AlBi2Ga5P4 (Pmm2) / DFT-r2SCAN / V/N: 23.7 Å³/atom
CaMnO6Si2 (R-3) / r2SCAN+rVV10 (remark: doubtful) / reciprocal of the direction-averaged inverse hole effective mass: 5.328 m_e
MgO2 (Cmcm) / BLYP / V/N: 11.1 Å³/atom
η-AuSn4 (Ccce), +0.8% uniaxial deformation along [001] / DFT-PBEsol / calculated energy gap: 0.00 eV
S2Se2TiZr (P3m1) / r2SCAN+rVV10 (remark: without LO-TO splitting) / highest-frequency Γ mode without LO–TO splitting: 348 1/cm
InN6Sc2Y3 (P-3m1) / DFT-r2SCAN / minimum optical phonon frequency ω_min at the Γ point (imaginary modes negative): 77.59 1/cm / average κ_L at 300 K: 10.12 W m⁻¹ K⁻¹ / phonon thermal conductivity perpendicular to the c-axis at 300 K: 11.23 W m⁻¹ K⁻¹ / κ_L along the c axis at 300 K: 7.908 W m⁻¹ K⁻¹ / isotropic average of the lattice thermal conductivity tensor at 300 K in the absence of isotopic disorder: 10.12 W m⁻¹ K⁻¹
GaNb4Si (I422) / DFT-HSE06 / DOS within ~0.2 eV of E_F: 0.510 states/eV per atom
bismuth niobate (C2/c) / DFT-HSE06 / calculated minimum direct energy gap: 3.819 eV; vs experimental value: BiNbO4 (P-1): optical gap = 3.36 eV (at an unstated temperature, by diffuse reflectance, on a polycrystal)